Calculated properties

* NaZnCO3F in P-6m2: GW (G₀W₀@PBE) computed lowest direct bandgap 4.554 eV
* SiMoN2H4 in Amm2: HSE06@PBE computed lowest direct bandgap 2.887 eV
* sodium magnesium fluoride in Pm-3m, cubic: DFT (r2SCAN) computed lowest direct bandgap 7.539 eV
* HfTiSi2O8 in I-4m2, tetragonal: revPBE computed lowest direct bandgap 2.663 eV
* KLiSb2F12 in R-3m: DFT-PBEsol computed lowest direct bandgap 5.013 eV
* magnesium germanium nitride in R3m, rhombohedral: DFT-PBEsol computed lowest direct bandgap 0.202 eV [experiment: MgGeN2 (Pna21): band gap = 4.28 eV (film, optical transmittance)]
* In2AlGaP3As in Amm2, orthorhombic: hybrid DFT (HSE06) computed lowest direct bandgap 1.587 eV
* InBa2NbO6 in P4/mmm, tetragonal, pressure: 3 GPa: PBE0 computed lowest direct bandgap 3.476 eV
* BaSrZr2O6 in P4/mmm, tetragonal: HSE06@PBE computed lowest direct bandgap 5.427 eV
* strontium titanate in P4mm, tetragonal: GLLB-SC computed lowest direct bandgap 4.307 eV [experiment: SrTiO3 (Pm-3m): smallest direct gap = 3.74 eV (photoelectrolysis quantum efficiency)]
* zirconia in P4_2/nmc, tetragonal, pressure: 2.5 GPa: GW (G₀W₀@PBE) computed lowest direct bandgap 5.703 eV [experiment: ZrO2 (tetragonal, P42/nmc): smallest direct gap = 5.87 eV (film, nanostructure, 5 nm layers in Al2O3 nanolaminate, Al2O3 absorption subtracted, optical transmission and reflection)]
* Sr4PtO6 in R-3c, rhombohedral, +2% strain along [1-100], no Poisson relaxation: DFT-PBEsol computed lowest direct bandgap 2.185 eV
* LaYAl2O6 in Fm-3m, cubic: PW91 computed lowest direct bandgap 3.165 eV
* lithium zinc thiophosphate in I-4, tetragonal: PBE0@PBE computed lowest direct bandgap 5.016 eV
* Cu2InGaO4 in P-3m1, trigonal, (0001)-plane biaxial strain: -2.4%: DFT (r2SCAN) computed lowest direct bandgap 1.346 eV
* beta-GaSe in P63/mmc, -2.25% biaxial strain in the (0001) plane: GW (G₀W₀@PBEsol) computed lowest direct bandgap 2.304 eV [experiment: unstrained GaSe (P63/mmc): smallest direct gap = 1.97 eV (powder, diffuse reflectance)]
* InGaScAlO6 in Cm, monoclinic, pressure: 7.5 GPa: hybrid DFT (HSE06) computed lowest direct bandgap 4.735 eV
* Mg3Zn5O8 in P3m1, trigonal, +3% strain along [1-100], no Poisson relaxation: HSE06@PBE computed lowest direct bandgap 2.808 eV
* BAlAs2 in P-4m2, tetragonal: hybrid DFT (HSE06) computed lowest direct bandgap 1.483 eV
* Al2SeS in Pmn2_1, orthorhombic, +1.6% strain along [100], no Poisson relaxation: DFT (r2SCAN) computed lowest direct bandgap 2.016 eV
* Na4Br3Cl in Pm-3m, cubic, pressure: 1 GPa: DFT (LDA) computed lowest direct bandgap 4.157 eV
* clinoenstatite (MgSiO3) in P21/c, +1.6% biaxial strain in the (010) plane, other dimensions held: DFT (r2SCAN) computed lowest direct bandgap 5.485 eV [experiment: unstrained MgSiO3 (enstatite, Pbca): band gap = 8.8 eV (300 K, normal-incidence specular reflectance)]
* ZnBi2S4, sheet: HSEsol computed lowest direct bandgap 2.001 eV
* ScAlN2 in P4/mmm, tetragonal, (100)-plane biaxial strain: -0.8%: hybrid DFT (HSE06) computed lowest direct bandgap 1.752 eV
* Cd2ZnTe3 in I-4m2: DFT-PBEsol computed lowest direct bandgap 0.741 eV
* AlSb in F-43m, +3% uniaxial strain along [001], other dimensions held: GW (G₀W₀@PBE) computed lowest direct bandgap 2.023 eV [experiment: unstrained AlSb (F-43m): smallest direct gap = 2.3 eV (300 K)]
* rhombohedral silver bismuth selenide: DFT-PBEsol (remark: doubtful: the gap is so narrow that the bands may be crossed or inverted) computed lowest direct bandgap 0.812 eV
* boron arsenide in P-6m2, hexagonal: GFN1-xTB (tight binding) computed lowest direct bandgap 0.495 eV [experiment: BAs (F-43m): smallest direct gap = 4.12 eV (298 K, ellipsometry)]
* NaInBr4 in P3m1, trigonal: hybrid DFT (HSE06) computed lowest direct bandgap 0.481 eV
* W4SSe7 in P3m1, trigonal: PBE+D3(BJ) computed lowest direct bandgap 1.105 eV
* Hf2SnSiO8 in I-4m2, tetragonal, (110)-plane biaxial strain: -4.5%: HSE06@PBE computed lowest direct bandgap 5.782 eV
* lithium nitride in P6/mmm, hexagonal, (10-10)-plane biaxial strain: -1.5%: PBE0 computed lowest direct bandgap 3.071 eV